Simulation summary

When B2 RhZn is calculated with DFT-HSE06, the average volume per atom is 13.4 Å^3/atom.
When InGaSc2N4 (R3m) is calculated with DFT (LDA), the average volume per atom is 13.5 Å^3/atom.
We ran DFT-PBEsol on trigonal ordered In0.5Al0.5N (P3m1, No. 156) (at 5 GPa) and found that its average volume per atom is 12.5 Å^3/atom.
When rhombohedral graphite (carbon) is calculated with DFT (LDA), the average volume per atom is 8.6 Å^3/atom. Experiment gives it a volume of 8.74 Å³/atom (diffraction).
We ran r2SCAN+D4 on BaBiO2I (I4mm) and found that its average volume per atom is 24.4 Å^3/atom. In the lab, BaBiO2I (Cmcm) shows a volume of 24.69 Å³/atom (diffraction).
We ran DFT-r2SCAN on orthorhombic ordered Ga0.75Al0.25P0.75As0.25 (Amm2, No. 38) and found that its average volume per atom is 20.9 Å^3/atom.
When tetragonal LaPtGa3 (I4mm, No. 107) is calculated with DFT-PBEsol, the average volume per atom is 19.6 Å^3/atom.
When hexagonal InCu (P63/mmc, No. 194) (at 10 GPa) is calculated with DFT-PBEsol, the average volume per atom is 16.7 Å^3/atom.